Ti3TaAl2C2 in P3m1, no. 156 by GGA-PBEsol => volume per atom 13.7 Å³/atom
Al7As2Sb5 in R3m, no. 160 by MACE-MPA-0+D3(BJ) (machine-learned potential) => volume per atom 27.0 Å³/atom
PtCu in P63/mmc, no. 194 by HSE => volume per atom 13.8 Å³/atom
Ti5SnIn2O2 in I4/mmm, no. 139 by r²SCAN+D3(BJ) => volume per atom 15.8 Å³/atom
Ta3Nb2N5 in P-6m2 by r²SCAN => volume per atom 10.8 Å³/atom
Co2P2O7 in C2/m by HSE => volume per atom 10.9 Å³/atom [measured: volume = 11.36 Å³/atom (298 K, diffraction)]
ZnGaAlSeTe3 in P1, no. 1 by optB88-vdW => volume per atom 29.9 Å³/atom
SrPtZnAl2 in I4mm by r²SCAN+D3(BJ)-ATM => volume per atom 20.0 Å³/atom
BeZnGe2As4 in I-4, no. 82 by HSE => volume per atom 21.2 Å³/atom
BaPtZnIn in R3m, no. 160, uniaxial strain ∥ [0001]: +1.5% by r²SCAN => volume per atom 26.9 Å³/atom
TiAl in P-6m2 by r²SCAN => volume per atom 16.5 Å³/atom
Cs5F4Cl in C2/m, no. 12 by LDA => volume per atom 26.0 Å³/atom